Computed values

- KCu4AsS4 (space group P21): r²SCANh calculated band-gap energy 2.17 eV
- La3CuGeSe7 (space group P6_3, no. 173): revPBE calculated band-gap energy 1.24 eV; vs measured: band gap 2.0 eV (hexagonal, approximate value)
- B1 rubidium hydride: PBE0 calculated band-gap energy 4.62 eV; vs measured: optical gap 4.91 eV (at an unstated temperature, by optical transmission)
- calcite (calcium carbonate): r²SCAN+D4 calculated band-gap energy 5.82 eV
- InSb2Se4Br (space group C2/m, no. 12), on the r2SCAN+rVV10 structure: CAM-B3LYP calculated band-gap energy 3.90 eV; vs measured: band gap 1.35 eV (UV-vis diffuse reflectance)
- ErBiW2O9 (space group Pnma, no. 62): r²SCAN0 (remark: 4f levels left out) calculated band-gap energy 5.26 eV
- orthorhombic palladium diselenide (space group Pbca, no. 61): HSE calculated band-gap energy 1.59 eV; vs measured: band gap 0.49 eV (layered pentagonal, 300 K, photoconductor spectral response)
- Rb4Ge(P2S6)2 (space group C2/c): PBE+D3 calculated band-gap energy 2.00 eV; vs measured: Rb4Ge(P2S6)2 (monoclinic): band gap 3.0 eV
- cubic BaF2 (space group Fm-3m): HSEsol calculated band-gap energy 8.81 eV; vs measured: band gap 10.6 eV (probably a direct gap, at 298 K, by two-photon absorption)
- rock-salt RbCl (space group Fm-3m): HSE calculated band-gap energy 6.17 eV; vs measured: band gap 8.2 eV (NaCl type)
- IrSb3 (space group Im-3): vdW-DF3-opt2 calculated band-gap energy 0.00 eV
- Sr2Bi2O5 (space group Pnma, no. 62): r²SCANh calculated band-gap energy 3.28 eV
- rhombohedral CsGeBr3 (space group R3m), on the r2SCAN+rVV10 structure: DD-RSH-CAM with spin-orbit coupling calculated band-gap energy 1.98 eV
- LiCuVO4 (space group Imma): PBE+D3 calculated band-gap energy 0.53 eV; vs measured: optical gap 2.15 eV (single crystal, along b, ellipsometry on cooling)
- Li2In2SiS6 (space group Cc): HSE06+D3 calculated band-gap energy 3.27 eV; vs measured: band gap 3.61 eV
- rock-salt YN (space group Fm-3m), on the r2SCAN structure: r²SCANh calculated band-gap energy 1.14 eV; vs measured: band gap 1.5 eV